First-principles data

Cu2Al2SeS3 [C2] by r²SCAN -> BTE-calculated LTC along the a axis at room temperature using r2SCAN 6.26 W/(m K), κ_lat,b (300 K, BTE, r2SCAN) 5.47 W/(m K), κ_L along c at room temperature (r2SCAN-BTE) 6.64 W/(m K), phonon mean-free-path at a normalised accumulated thermal conductivity of 0.5 at room temperature (Peierls–Boltzmann equation, r²SCAN) 197.8 nm, r2SCAN-BTE orientationally averaged lattice thermal conductivity at room temperature in the isotopically pure limit 6.19 W/(m K), four-phonon (4ph) share of scattering among the phonons responsible for heat transport at room temperature from the Peierls–Boltzmann equation in r2SCAN 11.4 %
SrGa4Se7 [Pmn21, orthorhombic] by r2SCAN+rVV10 -> BTE-calculated LTC along the a axis at room temperature using r2SCAN 0.59 W/(m K), κ_lat,b (300 K, BTE, r2SCAN) 1.21 W/(m K), κ_L along c at room temperature (r2SCAN-BTE) 1.09 W/(m K), phonon mean-free-path at a normalised accumulated thermal conductivity of 0.5 at room temperature (Peierls–Boltzmann equation, r²SCAN) 18.8 nm, r2SCAN-BTE orientationally averaged lattice thermal conductivity at room temperature in the isotopically pure limit 0.98 W/(m K), four-phonon (4ph) share of scattering among the phonons responsible for heat transport at room temperature from the Peierls–Boltzmann equation in r2SCAN 14.8 %
LiTaTeO6 [R3] by r²SCAN -> BTE-calculated LTC along the a axis at room temperature using r2SCAN 11.99 W/(m K), κ_lat,b (300 K, BTE, r2SCAN) 11.99 W/(m K), κ_L along c at room temperature (r2SCAN-BTE) 17.11 W/(m K), phonon mean-free-path at a normalised accumulated thermal conductivity of 0.5 at room temperature (Peierls–Boltzmann equation, r²SCAN) 41.0 nm, r2SCAN-BTE orientationally averaged lattice thermal conductivity at room temperature in the isotopically pure limit 13.77 W/(m K), four-phonon (4ph) share of scattering among the phonons responsible for heat transport at room temperature from the Peierls–Boltzmann equation in r2SCAN 6.5 %
chalcopyrite AgInSe2 [I-42d] by r²SCAN -> BTE-calculated LTC along the a axis at room temperature using r2SCAN 0.80 W/(m K), κ_lat,b (300 K, BTE, r2SCAN) 0.80 W/(m K), κ_L along c at room temperature (r2SCAN-BTE) 0.84 W/(m K), phonon mean-free-path at a normalised accumulated thermal conductivity of 0.5 at room temperature (Peierls–Boltzmann equation, r²SCAN) 24.3 nm, r2SCAN-BTE orientationally averaged lattice thermal conductivity at room temperature in the isotopically pure limit 0.82 W/(m K), four-phonon (4ph) share of scattering among the phonons responsible for heat transport at room temperature from the Peierls–Boltzmann equation in r2SCAN 40.9 % [experiment: thermal conductivity = 0.99 W/(m K) (polycrystal, 300 K), thermal conductivity = 3 W/(m K) (chalcopyrite, 300 K)]
CuBe2GaTe4 [I-42m, tetragonal] by r²SCAN -> BTE-calculated LTC along the a axis at room temperature using r2SCAN 20.95 W/(m K), κ_lat,b (300 K, BTE, r2SCAN) 20.95 W/(m K), κ_L along c at room temperature (r2SCAN-BTE) 17.53 W/(m K), phonon mean-free-path at a normalised accumulated thermal conductivity of 0.5 at room temperature (Peierls–Boltzmann equation, r²SCAN) 157.6 nm, r2SCAN-BTE orientationally averaged lattice thermal conductivity at room temperature in the isotopically pure limit 21.00 W/(m K), four-phonon (4ph) share of scattering among the phonons responsible for heat transport at room temperature from the Peierls–Boltzmann equation in r2SCAN 10.4 %
Sn2Te3 [R-3m, rhombohedral] by r2SCAN+rVV10 (remark: without scattering by electrons; metallic, and in good metals electrons carry most of the heat; the lattice part leaves out scattering by electrons, so may be too high) -> BTE-calculated LTC along the a axis at room temperature using r2SCAN 2.29 W/(m K), κ_lat,b (300 K, BTE, r2SCAN) 2.29 W/(m K), κ_L along c at room temperature (r2SCAN-BTE) 0.78 W/(m K), r2SCAN-BTE orientationally averaged lattice thermal conductivity at room temperature in the isotopically pure limit 1.81 W/(m K), phonon thermal conductivity κ_ph in the direction where it is highest, from the Boltzmann equation with r2SCAN at room temperature 2.29 W/(m K)
MgCdSn2P4 [I-4, tetragonal] by r2SCAN+rVV10 -> BTE-calculated LTC along the a axis at room temperature using r2SCAN 14.57 W/(m K), κ_lat,b (300 K, BTE, r2SCAN) 14.57 W/(m K), κ_L along c at room temperature (r2SCAN-BTE) 14.57 W/(m K), phonon mean-free-path at a normalised accumulated thermal conductivity of 0.5 at room temperature (Peierls–Boltzmann equation, r²SCAN) 314.8 nm, r2SCAN-BTE orientationally averaged lattice thermal conductivity at room temperature in the isotopically pure limit 15.33 W/(m K), four-phonon (4ph) share of scattering among the phonons responsible for heat transport at room temperature from the Peierls–Boltzmann equation in r2SCAN 14.6 %
BiSbS3 [Pnma, orthorhombic] by r2SCAN+rVV10 -> BTE-calculated LTC along the a axis at room temperature using r2SCAN 0.66 W/(m K), κ_lat,b (300 K, BTE, r2SCAN) 3.10 W/(m K), κ_L along c at room temperature (r2SCAN-BTE) 1.01 W/(m K), phonon mean-free-path at a normalised accumulated thermal conductivity of 0.5 at room temperature (Peierls–Boltzmann equation, r²SCAN) 18.9 nm, r2SCAN-BTE orientationally averaged lattice thermal conductivity at room temperature in the isotopically pure limit 1.59 W/(m K), four-phonon (4ph) share of scattering among the phonons responsible for heat transport at room temperature from the Peierls–Boltzmann equation in r2SCAN 8.0 %